KMgBiBr6 in P312, #149 was studied in hybrid DFT (HSE06), where its calculated band gap equals 4.31 eV.

Ba4SnGeSeS7 in P1, #1 was studied in r²SCAN+D3(BJ)-ATM (remark: doubtful: it includes the strain energy of another functional's geometry), where its energy of formation equals -1.75 eV/atom.

Experimentally, TiCo2Sn (Fm-3m) has a formation enthalpy of -154 kJ/mol (powder, 298 K, high-temperature direct synthesis calorimetry). Heusler TiCo2Sn in Fm-3m was studied in DFT (PBEsol), where its energy of formation equals -0.43 eV/atom.

Measurements on Bi2S3 (Pnma) find a formation enthalpy of -143 kJ/mol. Bi2S3 in C2/m was studied in optB86b-vdW, where its energy of formation equals -0.50 eV/atom.

YNiHgSi2 in I-4m2, #119 was studied in hybrid DFT (HSE06), where its lowest optical phonon at the zone centre (negative if imaginary) equals 82.11 cm⁻¹.

InGa3N4 in R3m, #160 (+0.75% shear, axes [1-100] and [11-20]) was studied in SevenNet-0 (machine-learned potential), where its lowest optical phonon at the zone centre (negative if imaginary) equals 76.59 cm⁻¹.

Within hybrid DFT (HSE06), TiHf2Nb3C3 in R3, #146 is found to have a volume of 14.5 Å³/atom.

Within MACE-MPA-0 (machine-learned potential), Hf2TaN in Cmmm, #65 (remark: without LO-TO splitting) is found to have a top optical phonon of 448 cm-1.

Within DFT (PBEsol), Hf2GaAs3 in P-4m2, #115 is found to have a lowest optical phonon at the zone centre (negative if imaginary) of 76.84 cm⁻¹, a resistivity from phonons at 300 K (in the basal plane) of 20.66 μΩ cm, a resistivity from phonons at 300 K (along c) of 83.26 μΩ cm, an electron-phonon coupling constant λ of 0.417 and an electrons' mean free path at 300 K of 7.640 nm.

LiGaSTe in I212121, #24 was studied in PET-OMAD-S+D3(BJ) (machine-learned potential), where its volume equals 22.8 Å³/atom.

RbAu5 in P6/mmm, #191 was studied in DFT (PBEsol), where its phonon-limited resistivity at 300 K equals 11.5 μΩ cm.

CsAg2Cl3 in Immm, #71 was studied in SCAN0, where its calculated band gap equals 4.02 eV.

Within DFT (LDA), Be5MgS4Te2 in P3m1, #156 is found to have a mean electron mass of 0.63 m_e.

Within HISS, LaCuS2 in P3m1 (+0.75% shear strain between [0001] and [1-100]) is found to have a calculated smallest direct gap of 3.494 eV, an energy relative to the unstrained cell of 0.076 meV/atom and a shear stress of 0.144 GPa.

Within optB88-vdW, SnZn3Se4 in R3m, #160 is found to have a hole mass (harmonic mean over directions) of 0.425 m_e.

Ca2MgCo2 in Immm, #71 was studied in hybrid DFT (HSE06), where its density of states within about 0.2 eV of the Fermi level equals 0.478 states/eV per atom, its spin polarisation near the Fermi level equals -18.76 % and its largest spin moment on one atom equals 1.977 μB.

Experimentally, Rb2SnCl6 (Fm-3m) has a refractive index of 1.658 (at 589 nm). Rb2SnCl6 in R-3, #148 was studied in SG4, where its mean electronic relative permittivity equals 2.916 and its long-wavelength refractive index (mean over directions) equals 1.708.

Within HSEsol, Nb3Mo5 in C2, #5 is found to have a calculated band gap of 0.00 eV.

RbLi7O4 in P-43m, #215 was studied in DFT (PBEsol), where its energy of formation equals -1.49 eV/atom.

Within DFT (PBEsol), MgZn7O8 in P3m1, #156 (+1.5% (0001) biaxial strain) is found to have a calculated band gap of 1.00 eV.

Within vdW-DF-cx, TiSi3C4 in R3m, #160 is found to have a volume of 11.2 Å³/atom.

Sc2CuGa3 in Pmm2, #25 was studied in hybrid DFT (HSE06), where its calculated band gap equals 0.00 eV.

Sc2TeS in R-3m, #166 was studied in DFT (PBEsol), where its bulk modulus equals 88 GPa.

Within DFT (PBEsol), TaRhNiMn in I-4m2, #119 (remark: not the ground state) is found to have a bulk modulus of 209 GPa.

BaSrRhGe in R3m, #160 was studied in HISS, where its volume equals 35.0 Å³/atom.

Within DFT (PBEsol), Ba2CoZnO2Se2 in P3m1 (remark: not the ground state) is found to have an energy of formation of -1.59 eV/atom.

Within mTASK, Ca3ZnO4 in Cmmm, #65 (uniaxial strain ε = -2.4% along [001]) is found to have a calculated band gap of 4.94 eV.

SrCaTiPtO6 in I-4, #82 was studied in SCAN+rVV10, where its energy of formation equals -2.72 eV/atom.

Hf3Ta3Sn2 in R32 was studied in hybrid DFT (HSE06), where its density of states within about 0.4 eV of the Fermi level equals 0.739 states/eV per atom, its highest zone-centre vibration of the computed cell equals 211.0 cm⁻¹ and its energy of mixing from Hf3Sn and Ta3Sn in the Pm-3n structure equals 59.20 meV/atom.

Within DFT (PBEsol), CuInAl3GaS8 in R3m, #160 is found to have a mean electron mass of 0.17 m_e.

Within DFT (r2SCAN), BiGaO3 in R3c, #161 is found to have a shear modulus (Hill average) of 47.17 GPa, a Young's modulus (Hill average) of 125.4 GPa, an elastic constant C11 of 251.7 GPa, an elastic constant C12 of 133.2 GPa and an elastic constant C13 of 45.84 GPa.

When LaVO4 (P21/c) is measured, the highest zone-centre phonon is 882 cm⁻¹ (single crystal, polarized Raman). Within DFT (PBEsol), zircon-type LaVO4 (remark: without LO-TO splitting) is found to have a top optical phonon of 870 cm-1.